Formula	Symmetry	Case	observed	Functional	Volume [Å³ per atom]
ordered AlP0.5As0.5	R3m, No. 160	-1.5% biaxial strain in the (0001) plane	-	GFN1-xTB (tight binding)	21.0
TlInNP	R3m, No. 160	at 3 GPa	-	DFT (PBEsol)	20.2
Ti4GeSi7	C2	-1.2% uniaxial strain along [001]	-	PET-OMat-S (machine-learned potential)	14.3
Sn6SiO8	P63mc, No. 186	-0.8% biaxial strain in the (0001) plane	unstrained Sn6SiO8 (P63mc): volume 18.77 Å³/atom (diffraction)	DFT (PBEsol)	17.7
FeNi2	I4/mmm	-	-	DFT (PBEsol)	10.6
Ga3PAs2	P63mc, No. 186	-	-	GFN1-xTB (tight binding)	23.5
Sr2In3As3	P4mm, No. 99	-	-	PET-OMat-S (machine-learned potential)	27.4
Li2SnN2	P-3m1	-	-	PET-OMat-S (machine-learned potential)	10.3
In4Al2N5P	P3m1, No. 156	-	-	r2SCAN meta-GGA	15.4
zinc-blende GaSb	F-43m	-	-	optB88-vdW	29.8
MnZn4S5	P3m1, No. 156	-2.4% biaxial strain in the (11-20) plane	-	DFT (PBE)	20.1
wolframite nickel(II) tungstate	-	no spin	NiWO4 (P2/c): volume 10.65 Å³/atom (diffraction)	DFT (PBEsol)	10.2